Computed values

Experiment gives LaAuSb (P63/mmc) a volume of 26.13 Å³/atom (295 K, diffraction). According to r2SCAN+rVV10, LaAuSb (P-6m2) has a volume per atom of 26.9 Å³ per atom.
At the r²SCAN level, xenotime YPO4 (I41/amd) (temperature: 300) shows a lattice contribution to the thermal conductivity at 300 K, maximized over direction (Boltzmann equation, r2SCAN functional) of 22.41 W/(m·K), a smallest principal value of the lattice thermal conductivity tensor at 300 K calculated with the r²SCAN functional of 14.68 W/(m·K), a ratio of the largest to the smallest principal lattice thermal conductivity at 300 K calculated with r2SCAN of 1.5, a r2SCAN-BTE orientationally averaged lattice thermal conductivity at 300 K in the isotopically pure limit of 17.29 W/(m·K), a mean phonon Γ/ω (r2SCAN, 300 K) of 0.9 % and a relative coherence contribution to the lattice thermal conductivity at 300 K (BTE, r2SCAN) of 2 %.
At the r2SCAN+rVV10 level, LiSiF5 (C2/c) shows a magnetic moment per atom of 0.00 μ_B/atom.
As measured, V2O5 (Pmmn) has a cohesive energy of 5.68 eV per atom (atomization enthalpy at 298 K, from measured heats, thermochemical cycle). As measured, V2O5 (rhombic, Pmmn) has a density of 3.357 g/cm³ (291 K). At the r²SCAN level, gamma′-V2O5 shows a density of 3.20 g/cm^3, an energy above the convex hull of competing phases of 50 meV atom⁻¹ and a cohesive energy of 5.79 eV per atom.
At the rev-vdW-DF2 level, BeICl (Immm) shows a magnetic moment per atom of 0.00 μ_B/atom.
According to r²SCAN, Li2Mg2HfSe5 (C2/m) has a density of 5.16 g/cm^3, an energy above the convex hull of competing phases of 43 meV atom⁻¹ and a cohesive energy of 4.02 eV per atom.
According to linear response in r2SCAN, LiAuSn (P63/mmc) has an EPC constant λ of 0.67.
In experiments on Ta2O5 (Pmmm), the volume is 12.73 Å³/atom (diffraction). According to r²SCAN, Ta2O5 (I-4m2) has a volume per atom of 13.9 Å³ per atom.
At the r²SCAN level, VP4 (C2/c) shows a volume per atom of 16.6 Å³ per atom.
At the HSE06 level, Li2HgI4 (I-4) shows a formation enthalpy of -0.96 eV per atom.
At the r²SCAN level, Cu6P2S (P-3m1) shows a magnetic moment per atom of 0.00 μ_B/atom.
At the r²SCAN level, AgHg2AsBr2 (P21) shows a magnetic moment per atom of 0.00 μ_B/atom.
According to r2SCAN+rVV10, Na2(NO3)(OH) (P1) has a density of 2.09 g/cm^3 and a cohesive energy of 3.78 eV per atom.
According to r2SCAN with spin-orbit coupling, LiInTe2 (P-4m2) has a spin-orbit split-off energy ΔSO (r2SCAN) of 0.820 eV, a VBM spin splitting (r2SCAN) of 3 meV, a Rashba spin-orbit coupling strength at the top of the valence band in r2SCAN of 0.23 eV Å, a CB-edge spin splitting Δc from r2SCAN of 3 meV and a Rashba coupling strength αR at the bottom of the conduction band in r2SCAN of 0.28 eV Å.
According to Boltzmann equation in PET-MAD, on a structure that the potential relaxed and DFT didn't, ZnReN3 (Cc) (temperature: 300, grain: 50) has a mean lattice thermal conductivity κL at 300 K (BTE, machine learning potential) of 5.06 W/(m·K), a κL along the highest-κL direction (BTE, MLIP, 300 K) of 5.93 W/(m·K), a lowest directional lattice thermal conductivity at 300 K from the Boltzmann transport equation with a machine-learning interatomic potential of 4.22 W/(m·K), a lattice thermal conductivity anisotropy ratio κ_max/κ_min at 300 K (BTE, machine-learned potential) of 1.41, an average lattice thermal conductivity without isotope scattering at 300 K from the Boltzmann transport equation with a machine-learned interatomic potential of 5.09 W/(m·K) and a mode-averaged relative phonon linewidth ⟨Γ/ω⟩ (MLFF + BTE, 300 K) of 2.1 %.
At the r²SCAN level, Ca3LuPd4 (Im-3m) shows a volume per atom of 20.9 Å³ per atom.
At the r²SCAN level, KAlF4 (P4/mbm) shows an ε∞ of 1.95.
According to HSE06+D3, Sc(SeH)S (Cmc21) has a volume per atom of 20.6 Å³ per atom.
At the an optimally tuned hybrid with spin-orbit coupling level, vacancy-ordered double perovskite Cs2HfI6 shows a calculated E_gap of 3.99 eV.
In the lab, LiGeTaO5 (C2/c) shows a volume of 12.59 Å³/atom (diffraction). At the r²SCAN level, LiGeTaO5 (Cc) shows a volume per atom of 12.5 Å³ per atom.
According to r2SCAN, from the Fermi surface, HfRhGe (Pnma) has a mean intraband plasma frequency of 3.02 eV.
At the PBEsol level, BaPt3P (P4mm) shows a magnetic moment per atom of 0.00 μ_B/atom.
At the r²SCAN level, ScAu (Pm-3m) shows a hyperbolic bandwidth of 0.00 eV, a C* (CIE L*C*h) of 19, a CIELAB L* of 63, a red–green coordinate a* of 18, a b* value of 7 and a lowest principal plasma energy of 5.91 eV.
According to r²SCAN, the YRh3C (111) surface (Pm-3m) has a specific surface energy of 1.86 J m⁻².